{"formula": "LaYAl₂O₆", "sg": "#155", "case": "neutral missing Al atom, 40-atom host supercell", "xc": "DFT (PBEsol)", "mean outward shift of the defect site's first shell of neighbours [Å]": 0.120, "largest shift of a host atom [Å]": 0.567}
{"formula": "(112̄0) TaNbC₂ surface", "sg": "#166", "case": "9.5-Å-thick slab", "xc": "DFT (PBE)", "work function [eV]": 3.90}
{"formula": "cubic CaSnO₃", "case": "Sr incorporated on the Ca sublattice, 1/8 substitution", "xc": "SevenNet-l3i5 (machine-learned potential)", "substitution energy [eV]": -0.56}
{"formula": "Ge₅SiN₈", "sg": "#216", "xc": "DFT (PBEsol)", "formation energy [eV per atom]": -0.25}
{"formula": "Ti₃Co₂NiGe₃", "sg": "#38", "xc": "DFT (PBE)", "density of states within about 0.4 eV of the Fermi level [states/eV per atom]": 0.809, "spin polarisation near the Fermi level [%]": -0.13, "largest spin moment on one atom [μB]": 0.377}
{"formula": "Tl₃AsSe₂S", "sg": "#8", "case": "neutral antisite Tl on the As sublattice, 28-atom host supercell", "xc": "HSE03", "computed widest gap near the Fermi level [eV]": 0.872, "computed gap between filled and empty levels [eV]": 0.872}
{"formula": "PdCd3", "case": "(111) film, about 7 Å thick, with Al for the outermost Cd", "xc": "DFT (PBEsol)", "work function [eV]": 4.55}
{"formula": "Hf₂Te₃S₃", "case": "ultrathin sheet", "xc": "DFT (PBE)", "density of states within about 0.4 eV of the Fermi level [states/eV per atom]": 0.200}
{"formula": "Sn₃Ge₂SiN₈", "sg": "#6", "case": "neutral antisite Sn on the Ge sublattice (site 2 of 2), 28-atom cell, chemical potentials of the pure elements", "xc": "r²SCAN+rVV10", "remark": "doubtful: it includes the strain energy of another functional's geometry", "formation energy [eV]": 1.19}
{"formula": "MgIn₂S₄", "sg": "#141", "case": "As incorporated on the S sublattice, 1/16 substitution", "xc": "PBE+D3(BJ)", "remark": "doubtful", "net spin moment of the cell [μB]": 0.224, "largest spin moment on one atom [μB]": 0.107}
{"formula": "Hg₂AsI", "sg": "#160", "case": "Se incorporated on the I sublattice, 1/7 substitution", "xc": "DFT-LDA", "density of states within about 0.4 eV of the Fermi level [states/eV per atom]": 0.100}
{"formula": "CuAu-ordered Ga₂AsP", "xc": "GW (G₀W₀@PBE)", "computed band gap [eV]": 1.53, "lab value": "Ga2AsP (alloy, F-43m): band gap 2.0 eV (300 K)"}